Computed values

We ran LDA on a Fe2Si(0 0 1) slab (I4/mmm) (8.8 Å thin film) and found that its magnetization M is 1.0 Bohr magnetons per atom. We ran vdW-DF-cx on a sheet of ScSbSe2Te (R3m) (layer number N = 1) (remark: doubtful: it includes the strain energy of another functional's geometry) and found that its ΔH_f is -0.8 eV per atom. We ran r2SCAN on a W2TaGe2Si4(0 1 0) slab (Cm) (6.9 Å thin film) and found that its electron work function is 4.3 eV. We ran PBEsol on the (110) surface of BPC2 (P2221) (11.4 Å film) and found that its surface energy per unit area is 2.1 J m-2. We ran PBEsol on substitutional Pb on the In site in AlGa2InO6 (R3) (1 of 4 replaced) and found that its total magnetization of the cell is 0.924 μ_B and its largest local spin magnetic moment μ_spin is 0.230 μ_B. When AlSnN2Br (I-4m2) is calculated with PBEsol, the lowest zone-centre optic mode frequency (negative when imaginary) is 92.79 cm-1. When a sheet of In6Ga2Se6TeS is calculated with r2SCAN, the average nearest-neighbour interatomic distance is 2.568 Å, the thickness d from the bottommost to the topmost atom is 5.398 Å, the a-axis length is 7.952 Å, the lattice parameter b is 13.83 Å, the average distance from S to its 3 nearest neighbors is 2.458 Å and the average distance from Te to its 3 nearest neighbors is 2.733 Å. When a (100) film of PaSb2 (about 9 Å thick, with P for the outermost Sb) is calculated with r2SCAN, the electron affinity (EA) is 4.2 eV. We ran r2SCAN on Zr2HfCN2 (P3m1) and found that its a-axis length is 3.259 Å and its unit-cell parameter c is 7.968 Å. We ran PBEsol on a Hg2Th(11-20) slab (P6_3/mmc) (7.2 Å thin film) and found that its electron work function is 4.1 eV. We ran PBEsol on GePbSi2C3Sn (Pm) and found that its electronic density of states near the Fermi level (within about 0.4 eV) is 0.069 states/eV per atom and its energy of mixing ΔE_mix (reference states: GeSi3C3Sn and GePb3C3Sn, both in space group Pmm2) is 73.59 meV atom⁻¹. When neutral antisite Ge on the Si sublattice in Si4Ge3C (P-42m) (referenced to the elemental phases, 32 atoms per supercell, biaxial ε_∥ = -3% in (001)) is calculated with PBEsol, the defect formation energy is 0.3 eV. We ran PBEsol on the (001) surface of rock-salt ZrN (Fm-3m) (6.8 Å film) and found that its electronic density of states near the Fermi level (within about 0.2 eV) is 0.314 states/eV per atom. When a sheet of ReSSe (R3m) (layer number N = 1) is calculated with PBE+D3(BJ), the average nearest-neighbour interatomic distance is 2.445 Å, the thickness d from the bottommost to the topmost atom is 3.454 Å and the a-axis length is 3.089 Å. We ran PBE on a sheet of MoW2S5Se (Cm) (number of layers: 2) (remark: doubtful) and found that its electron affinity (EA) is 4.2 eV. We ran PET-OMat-S (machine-learned potential) on TiHf2CN2 (P-3m1) and found that its Hill shear modulus is 163.5 GPa, its isotropic Young's modulus in the Voigt–Reuss–Hill (VRH) scheme is 401.4 GPa, its single-crystal elastic constant C11 is 458.6 GPa, its single-crystal elastic constant C12 is 137.2 GPa, its single-crystal elastic constant C13 is 142.2 GPa and its single-crystal elastic constant C33 is 449.3 GPa. We ran PET-OMat-S (machine-learned potential) on an In3NiPd(11-20) slab (P3m1) (6.7 Å thin film) and found that its surface energy per unit area is 0.8 J m-2. When rock-salt HfN (Fm-3m) is calculated with LDA, the V/N is 11 Å^3/atom. Experimentally, it has a volume of 11.53 Å³/atom (diffraction). We ran SevenNet-l3i5 (machine-learned potential) on Tc2KRbO8 (I-4) and found that its V/N is 19 Å^3/atom. When substitutional B on the Ga site in wurtzite GaN (1 of 18 replaced) is calculated with LDA (remark: doubtful: it includes the strain energy of another functional's geometry), the substitution energy is 0.1 eV. We ran PBEsol on substitutional Pt on the Co site (next to 6 Co, 3 Mo and 3 W) in Co4Mo3W (P-6m2) (with 6.25% platinum) and found that its spin polarization ratio near the Fermi energy is -12.33 %. When Cd substituting for In in InGaPSb (P3m1) (1 in 9) is calculated with SevenNet-0 (machine-learned potential), the substitution energy is 0.0 eV. We ran PBE0@PBE on Zn5MgO6 (P3m1) and found that its calculated widest gap in the density of states around E_F is 3.423 eV and its calculated energy separation between the highest filled and lowest empty states is 3.423 eV. When a BiNaS2(11-20) slab (R-3m) (4.1 Å thin film) is calculated with HSE06@PBE, the calculated bandgap energy is 3.1 eV. In experiments on BiNaS2 (alloy, Fm-3m), the band gap is 1.4 eV (nanostructure, optical absorption).